First-principles data

Measurements on CdSnO3 (R-3) find a band gap of 3.07 eV (ilmenite). We ran PBE0@PBE on ilmenite cadmium metastannate (#148) and found that its computed band gap Eg is 3.16 eV. We ran PBE+U on monoclinic RuCoSr3O6 (#15) and found that its net magnetization is 0.46 μB per atom. When monoclinic CdMgAs2O7 (#5) is calculated with PBE+D3, the conduction-band effective mass is 0.34 m_e. We ran PET-OMat-S (machine-learned potential) on tetragonal CuNaTe (#129) and found that its E_form is -0.49 eV atom⁻¹. When trigonal SnHfSe4 (#164) is calculated with DFT (r2SCAN), the computed band gap Eg is 0.59 eV. We ran PET-OMat-S (machine-learned potential) on PbIn2ZrO6 (R32) (at 4.5 GPa) and found that its average volume per atom is 13.5 Å³ per atom. We ran PBEsol+D3(BJ) on zinc-blende aluminum monophosphide (#216) (-1.6% isotropic strain within the (001) plane) and found that its directionally averaged hole effective mass (harmonic mean) is 0.361 m_e, its E_strained − E_unstrained is 4.245 meV/atom and its half-trace of the in-plane stress tensor (compression negative) is -2.123 GPa. We ran PBE+U on NiMn6SnO12 (Cm) and found that its computed band gap on the k-point mesh, which may exceed the true gap (0 if below 0.1 eV) is 0.00 eV. When trigonal germanium carbide (#156) (-1.5% isotropic strain within the (0001) plane) is calculated with DFT (r2SCAN), the minimum optical phonon frequency ω_min at the Γ point (imaginary modes negative) is 106.3 1/cm. We ran SevenNet-0 (machine-learned potential) on trigonal MoCr2N3 (#164) and found that its E_form is -0.43 eV atom⁻¹. We ran DFT (r2SCAN) on TiTa7 (P2/m) and found that its density of states within about 0.2 eV of the Fermi energy is 1.387 states/eV per atom. When HfO2 (monoclinic, P21/c) is measured, the smallest direct gap is 5.61 eV (powder, 300 K, diffuse reflectance). We ran GW (G₀W₀@PBE) on HfO2 (P42/nmc) and found that its computed direct gap Eg,dir is 6.421 eV.